PBE+D3(BJ) predicts that cubic mercuric telluride in F-43m (+2.4% uniaxial strain along [001]) has a strain energy per atom of 1.140 meV atom⁻¹ and a stress along the uniaxial loading direction (positive for tension) of 0.478 GPa. PBE+D3(BJ) gives CdS (cadmium sulphide) in P-6m2 a crystal density of 5.838 g/cm^3, a mean nearest-neighbour distance of 2.747 Å, an a-axis length of 3.726 Å, a c lattice constant of 3.418 Å and a minimum distance from Cd to any other atom of 2.747 Å. In experiments on CdS (greenockite, P63mc), the density is 4.9 g/cm³ (298 K, specific gravity). GFN1-xTB (tight binding) predicts that h-BN in P63/mmc has an average volume per atom of 9.2 A^3/atom. In the lab, it shows a volume of 9.04 Å³/atom (diffraction). GGA-PBEsol gives VNbHf<sub>2</sub>N<sub>4</sub> in C2/m an average volume per atom of 10.5 A^3/atom. MACE-MPA-0+D3(BJ) (machine-learned potential) predicts that Al4SbP3 in P-43m (+1% uniaxial strain along [001]) has an average volume per atom of 22.0 A^3/atom. PET-OMat-S (machine-learned potential) predicts that Hf4NbN5 in I4/mmm (+3% biaxial strain in the (001) plane) has a strain energy per atom of 34.22 meV atom⁻¹ and a mean in-plane normal stress in the tension-positive convention of 14.80 GPa. MACE-MPA-0+D3(BJ) (machine-learned potential) predicts that LiNbO<sub>3</sub> (LN) in C2/m (+2% biaxial strain in the (001) plane) has a strain energy per atom of 6.768 meV atom⁻¹ and a mean in-plane normal stress in the tension-positive convention of 4.422 GPa. PBE+D3(BJ) predicts that AgP<sub>2</sub>VSe<sub>6</sub> in C2 has a D(E) averaged from about 0.2 eV below to about 0.2 eV above E<sub>F</sub> of 0.474 states/eV per atom, a spin polarisation near the Fermi level of 99.81 % and a max. atomic spin moment m<sub>s</sub> of 1.902 Bohr magnetons.